Calculated properties

With LDA, we obtain for orthorhombic Fe2AgCo intermetallic (Cmmm) a net magnetization of 1.7 Bohr magnetons per atom. Calculations on SnTe (Fm-3m) (on the lattice of GeTe) with PET-MAD-S 1.6 (machine-learned potential) yield a bulk elastic modulus of 103 GPa. In the lab, unstrained SnTe (NaCl type, Fm-3m) shows a bulk modulus of 42 GPa (mean cation polyhedral modulus, equals crystal's by symmetry). With PBEsol, we obtain for InGaSb2 (P3m1) an a of 4.453 Å, a lattice parameter c of 7.350 Å, a ρ_calc of 5.631 g cm⁻³, an average nearest-neighbor distance of 2.697 Å and a shortest interatomic distance involving Ga of 2.657 Å. Calculations on Lu6Co2Sn (Immm) with PBE yield an E_form of -0.4 eV per atom. Calculations on tetragonal molybdenum titanium niobium nitride MoTi3Nb2N6 (P4/mmm) with PBEsol yield a cell volume per atom of 10 A^3/atom. Calculations on hcp Ca with MEAM (force field) yield a cell volume per atom of 44 A^3/atom. Experimentally, Ca (Fm-3m) has a volume of 43.63 Å³/atom (299 K, diffraction). With PBE, we obtain for trigonal chromium iron arsenide CrFeAs2 (P-3m1) a net magnetization of 0.6 Bohr magnetons per atom. Calculations on trigonal WMoAl10 intermetallic (P312) ([1-100] axis strained uniaxially by +1%) with revPBE yield a density of states N(E) averaged over approximately E_F ± 0.4 eV of 0.197 states/eV per atom. Calculations on orthorhombic hafnium zirconium nitride HfZrN (Cmmm) with PBE yield a ρ_calc of 9.909 g cm⁻³, an average nearest-neighbor distance of 2.247 Å, an a of 7.546 Å, a lattice parameter c of 3.279 Å and an average distance from the Zr site to its 3 nearest neighbors of 2.271 Å. With r²SCAN, we obtain for tetragonal MnNi3 intermetallic (P4/mmm) ([001] axis strained uniaxially by +1.6%) a net magnetization of 0.0 Bohr magnetons per atom. As measured, unstrained MnNi3 (Cu3Au type (L1_2), Pm-3m) has a saturation moment per atom of 1.02 μB. Calculations on tetragonal yttrium scandium indium nitride Y2ScInN4 (I-4m2) with r²SCAN yield a cell volume per atom of 13 A^3/atom. With r²SCAN, we obtain for monoclinic Ni3Au3Sn2 intermetallic (Pm) a calculated VBM–CBM gap of 0.0 eV. With r²SCAN, we obtain for orthorhombic potassium palladium nickel oxide K3PdNiO4 (Cmcm) a maximum site-projected spin moment of 0.610 μB. Calculations on a two-dimensional crystal of AlPN2 (in-plane strain: -0.8%, biaxial) with PBE yield a calculated VBM–CBM gap of 1.7 eV. With LAK, we obtain for hexagonal TiWNS (P-6m2) (remark: doubtful: it includes the strain energy of another functional's geometry) an E_form of -0.6 eV per atom. Calculations on A15 Nb3Ir with PET-OMat-S (machine-learned potential) yield a cell volume per atom of 17 A^3/atom. Experimentally, it has a volume of 16.89 Å³/atom (diffraction).